Calculated properties

We ran DFT-PBE on TaSbO5 (space group Cmcm) and found that its formation energy from the elements is -1.89 eV/atom.
When Cu3Ge (space group Pm-3m, #221) is calculated with PET-OMat-S (machine-learned potential), the formation energy from the elements is 0.02 eV/atom.
When defect chalcopyrite HgGa2Se4 (space group I-4) (+2% biaxial strain in the (001) plane, other dimensions held) is calculated with DFT (LDA), the calculated bandgap energy is 0.76 eV. As measured, unstrained HgGa2Se4 (I-4) has a band gap of 1.95 eV (single crystal, photoelectric measurements).
We ran DFT (LDA) on NbRuB (space group P-62m, #189) and found that its cell volume per atom is 11.9 Å3/atom.
When GaSb3SeTe5 (space group Imm2) (+2% uniaxial strain along [010], other dimensions held) is calculated with DFT-PBEsol, the strain energy per atom is 4.861 meV atom⁻¹ and the uniaxial stress (+ tensile, − compressive) is 2.501 GPa.
We ran BLYP on Sr2GeCrO6 (space group P-3m1, #164) (remark: doubtful: it includes the strain energy of another functional's geometry) and found that its formation energy from the elements is -2.21 eV/atom.
When MnCoPd3Ni3 (space group P-4m2) (-3% biaxial strain in the (001) plane) is calculated with PW91, the density of states within about 0.2 eV of the Fermi energy is 1.063 states/eV per atom, the spin polarization around the Fermi energy is -62.04 % and the largest on-site spin moment is 3.646 Bohr magnetons.
We ran SevenNet-0 (machine-learned potential) on AuYSe2 (space group P3m1, #156) (remark: doubtful: it relaxed to a cell whose proportions differ from the given one's by over 8%; without LO-TO splitting) and found that its highest phonon wavenumber at q = 0 (without LO–TO splitting) is 219 cm-1.
When cubic Sr2CaWO6 is calculated with DFT (LDA), the calculated E_g^dir is 2.788 eV. As measured, Sr2CaWO6 (P21/c) has an optical gap of 3.6 eV (at room temperature, from the onset of optical absorption).
When Ni (space group Fm-3m, #225) is calculated with revPBE, the bulk elastic modulus is 188 GPa. Experiment gives it a bulk modulus of 186 GPa (fcc).
We ran DFT (r2SCAN) on Pd4GeSi (space group P-6, #174) and found that its cell volume per atom is 14.6 Å3/atom.
When CaPb2 (space group P6_3/mmc, #194) (-3% biaxial (0001) strain at constant perpendicular cell length) is calculated with r²SCAN+SOC, the calculated bandgap energy is 0.00 eV.
When Cs2CuF4 (space group I4/mmm) (at 2 GPa) is calculated with DFT-PBEsol, the density of states within about 0.2 eV of the Fermi energy is 0.146 states/eV per atom, the spin polarization around the Fermi energy is -95.91 % and the largest on-site spin moment is 0.708 Bohr magnetons.
We ran MACE-MPA-0+D3(BJ) (machine-learned potential) on ScSbSe2Te (space group R3m, #160) and found that its elastic modulus C44 is 16.40 GPa and its ν_H is 0.251.
We ran DFT-PBE on Fe6PtAu (space group P4/mmm, #123) (+1.5% [110] uniaxial strain) and found that its density of states within about 0.2 eV of the Fermi energy is 0.968 states/eV per atom, its spin polarization around the Fermi energy is -68.96 % and its largest on-site spin moment is 2.708 Bohr magnetons.
We ran DFT-PBEsol on Na2Mn3VO8 (space group R-3m, #166) (at 8 GPa) and found that its total magnetic moment per atom is 0.66 μB/atom.
We ran PET-OMat-S (machine-learned potential) on CoNi4Si10 (space group Immm) (-2% biaxial strain in the (100) plane) and found that its strain energy per atom is 7.519 meV atom⁻¹ and its average in-plane stress (tensile positive) is -4.749 GPa.
We ran GW (G0W0@PBE) on cubic CsPbI3 and found that its calculated E_g^dir is 2.167 eV.
When β-Mn2V2O7 is calculated with SCAN, the total magnetic moment per atom is 0.91 μB/atom.
When In2AlB3N6 (space group P3m1, #156) is calculated with DFT (LDA), the density of states within about 0.4 eV of the Fermi energy is 0.368 states/eV per atom.
We ran SevenNet-l3i5 (machine-learned potential) on WCoNi2Si8 (space group P2/m, #10) and found that its bulk elastic modulus is 144 GPa.
We ran DFT-PBEsol on YCrGe3 (space group P63/mmc) and found that its formation energy from the elements is -0.41 eV/atom.
When ReSTe (space group P-6m2, #187) is calculated with PBE+D3(BJ), the cell volume per atom is 20.1 Å3/atom. As measured, ReSTe (F-43m) has a volume of 21.19 Å³/atom (diffraction).
When InAlAsSb (space group P3m1, #156) (in the unit cell of GaAlAsSb) is calculated with DFT (LDA), the calculated bandgap energy is 0.41 eV.